Computed values

When Gd₆GeTe₃Se₂ in C2/m, No. 12 is calculated with r²SCAN (remark: not the ground state), the magnetization M is 3.59 μ_B/atom.
When CuIn₂Bi in R3m, No. 160 is calculated with PBEsol, the average volume per atom is 24.0 Å^3/atom.
When LaTiNO₂ in I2₁2₁2₁, No. 24 (+1% (001) biaxial strain) is calculated with r²SCAN (remark: doubtful), the m_h* (harmonic average over directions) is 0.956 m_0.
When SrMoPO₂ in P4/mmm, No. 123 is calculated with PET-OMAD-S (machine-learned potential), the c44 is 44.51 GPa, the isotropic Poisson ratio (VRH) is 0.284, the longitudinal wave velocity of the polycrystalline aggregate is 6.816 km/s, the transverse sound velocity v_t of the polycrystalline aggregate is 3.744 km/s and the elastic-constant Debye temperature T_D is 500.0 K.
When K2PtF6 (P-3m1) is measured, the volume is 14.81 Å³/atom (diffraction). We ran PBEsol on K₂PtF₆ in P3̄m1, No. 164 and found that its average volume per atom is 14.8 Å^3/atom.
When RuSn₈ in P6̄2m, No. 189 is calculated with r²SCAN, the average volume per atom is 25.5 Å^3/atom.
In the lab, CW2 (L'3 type, hexagonal, P63/mmc) shows a Young's modulus of 419.72 GPa. When alpha-CW₂ in P3̄m1, No. 164 is calculated with r²SCAN, the average DOS within approximately ±0.2 eV of the Fermi level is 0.448 states/eV per atom, the average electron speed at the Fermi level is 7.173 10⁵ m/s, the modulus of rigidity (Hill average) is 166.7 GPa, the polycrystalline Young's modulus (Hill) is 428.2 GPa, the c11 is 537.2 GPa and the c12 is 162.6 GPa.
When CeNi2Al3 in P6/mmm is calculated with HSE06, the average DOS within approximately ±0.2 eV of the Fermi level is 0.447 states/eV per atom.
When Sc₃Y₂Al₂N₇ in R3m, No. 160 is calculated with PET-OMAD-S (machine-learned potential), the modulus of rigidity (Hill average) is 123.7 GPa, the polycrystalline Young's modulus (Hill) is 306.2 GPa, the c11 is 371.4 GPa, the c12 is 124.4 GPa, the c13 is 87.98 GPa and the c33 is 409.3 GPa.
We ran vdW-DF-cx on BaSnHf₂O₆ in Pmm2, No. 25 (remark: doubtful) and found that its m_h* (harmonic average over directions) is 2.442 m_0.
In the lab, C6H6N2O4S (Cc) shows a volume of 10.65 Å³/atom (291 K, diffraction). We ran HSE06+D3 on C₆H₆N₂O₄S in Cc, No. 9 and found that its average volume per atom is 10.1 Å^3/atom.
When 1T-NbS2 in P-3m1 (at 0.5 GPa) is calculated with HLE17, the average DOS within approximately ±0.2 eV of the Fermi level is 0.692 states/eV per atom and the average electron speed at the Fermi level is 3.825 10⁵ m/s.
We ran PET-MAD-S 1.6+D3(BJ) (machine-learned potential) on C₂₀Cl₁₄N₄ in P1̄, No. 2 (under 3 GPa) and found that its average volume per atom is 14.7 Å^3/atom.
We ran mBEEF on Ta₃Os in Pm3̄n, No. 223 (ε_[110] = -1.5%, uniaxial) and found that its average DOS within approximately ±0.2 eV of the Fermi level is 0.558 states/eV per atom, its ΔE vs. the undeformed cell is 3.163 meV atom⁻¹ and its applied uniaxial stress (σ > 0 for tension) is -4.058 GPa.
When Hf3Te2 in I4/mmm (+2.4% biaxial strain in the (001) plane, other dimensions held) is calculated with HSE06+D3(BJ), the calculated band gap E_g is 0.00 eV.
When CaMnO₂ in P4/mmm, No. 123 is calculated with r²SCAN (remark: not the ground state), the average volume per atom is 12.1 Å^3/atom.